Crystal & Symmetry & measured & Method & Result \\
\hline
YInTe & P4/nmm & - & r2SCAN+rVV10 & net moment 0.00 μB per atom \\
Na$_{2}$PtC$_{2}$ & P-3m1, #164 & - & r2SCAN+rVV10 & density 4.97 g/cm³; energy above competing phases 24 meV/atom; cohesive energy 4.85 eV/atom \\
potassium calcium triiodide (KCaI$_{3}$) & R3c, #161 & - & r2SCAN+rVV10 & volume 42.8 Å³ per atom \\
cubic rhenium(VI) oxide & Pm-3m, #221 & volume = 13.02 Å³/atom (diffraction) & r²SCAN & volume 13.1 Å³ per atom \\
RbAlSi & P63/mmc & - & r2SCAN+rVV10 & volume 30.0 Å³ per atom \\
caesium metaarsenite (CsAsO$_{2}$) & P2$_{1}$2$_{1}$2$_{1}$, #19 & - & HSE & computed least direct gap 4.72 eV \\
ZnNi(CN)4 & I-4m2 & - & HSE & computed band gap 4.31 eV \\
Ag$_{4}$PbSI$_{4}$ & P3m1, #156 & - & HSE & computed least direct gap 1.82 eV \\